tetragonal Cu3AsTe4 (#121) by r2SCAN+rVV10 => volume 26.1 Å³ per atom
tetragonal AuTl2 (#129), nonmagnetic calculation by r²SCAN => volume 25.8 Å³ per atom; vs measured: AuTl2 (I4/mcm): volume 24.60 Å³/atom (diffraction)
tetragonal Sc2TiSi (#129) by r²SCAN => volume 20.3 Å³ per atom
cubic Be2O(NO3)2(110) slab (#205) by r²SCAN => surface energy 0.15 J/m²
monoclinic CaBe5P4 (#14) by r²SCAN => formation energy -0.58 eV per atom
trigonal AlSiSe3 (#162) by the RPA on formation and cohesion (on r2SCAN's orbitals) => cohesive energy by the RPA 3.73 eV per atom, formation energy by the RPA -0.77 eV per atom
tetragonal Be2PCl (#122) by diffusion Monte Carlo on cohesion (with LDA's fixed nodes, against r2SCAN) => correction by diffusion Monte Carlo to the cohesive energy -0.20 eV per atom
Mg3TiSe5 (P-3m1) by r2SCAN+rVV10 (remark: the magnetic order is undecided) => largest atomic moment 0.80 μB, magnetisation 0.02 T, size of the spin polarisation at Fermi level 56 %, lead of parallel spins over the best other order 0.0 meV per magnetic atom
Cs4Rb4AuTl6In5 (R-3) by r2SCAN+rVV10 => formation energy -0.26 eV per atom
orthorhombic Rb4SeS3 (#65) by r2SCAN+rVV10 => formation energy -1.08 eV per atom
tetragonal TiGa2Sn2 (#129) by r²SCAN => calculated band gap 0.00 eV
GeTcO4 (I41md) by HSE06 => magnetic moment 0.00 μB per atom
rhombohedral CaCO3 (#160) by r²SCAN => magnetic moment 0.00 μB per atom
hexagonal CsRbAg2(NO3)2F2 (#187) by r²SCAN => magnetic moment 0.00 μB per atom
Co2CrSi (Fm-3m), (111) surface by r²SCAN => surface energy 2.82 J/m²
orthorhombic Ba4CoFeN4 (#62) by r²SCAN => density 5.54 g/cm³, energy above competing phases 80 meV/atom, cohesive energy 4.27 eV/atom
NiAuNO5 (P1) by r2SCAN+rVV10 => density 5.70 g/cm³, energy above competing phases 73 meV/atom, cohesive energy 3.94 eV/atom, states at Fermi level 0.13 per eV per atom
tetragonal HgIn2GeAs4 (#121) by r²SCAN => shear modulus 30 GPa, Young's modulus 76 GPa
WTc3C2 (P-6m2), (10-11) surface by r²SCAN => surface energy 3.28 J/m²
La7As8 (P-1) by r2SCAN+rVV10 => calculated band gap 0.00 eV
hexagonal Fe4GeO8 (#186) by HSE06 => calculated band gap 2.87 eV
Zr2VCrAs2 (Immm) by r²SCAN => magnetic moment 0.16 μB per atom
monoclinic ZrRu2O5 (#12) by r²SCAN => largest atomic moment 0.55 μB, magnetisation 0.00 T, lead of parallel spins over the best other order -25 meV per magnetic atom
tetragonal TmFePd6 (#123) by r²SCAN (remark: 4f levels left out) => calculated band gap 0.00 eV
monoclinic Ag2CoGe2Te5 (#4) by r2SCAN+rVV10 => magnetic moment 0.10 μB per atom
triclinic BaNi2TiO6 (#2) by r2SCAN+U (remark: the magnetic order is undecided) => magnetic moment 0.20 μB per atom
monoclinic Ag2SiO3(O2) (#12) by r²SCAN => magnetic moment 0.00 μB per atom
tetragonal GaTiN (#123), nonmagnetic calculation by r²SCAN => volume 13.2 Å³ per atom
Na3CoO4 (Pmn21) by r2SCAN+U => density 2.75 g/cm³, energy above competing phases 114 meV/atom
orthorhombic NiTeO4 (#30) by r2SCAN+U => formation energy -1.20 eV per atom
trigonal SrMo6Se6 (#147) by r2SCAN+rVV10 => magnetic moment 0.00 μB per atom
tetragonal CdGa2SnP4 (#82) by r²SCAN => volume 22.7 Å³ per atom